Calculated properties

orthorhombic Cs1 Cu1 Hf1 S3 (space group Cmcm) by DFT-HSE06 -> computed band-gap energy 1.6 eV; vs experimental value: band gap = 1.7 eV (powder, diffuse reflectance)
cubic Ga1 Mg2 Pt1 (space group Fm-3m) by DFT-r2SCAN -> density 7.85 g/cm3, energy above the convex hull of competing phases 193 meV atom⁻¹, cohesion energy 3.50 eV/atom, density of states at the Fermi energy 0.32 per eV per atom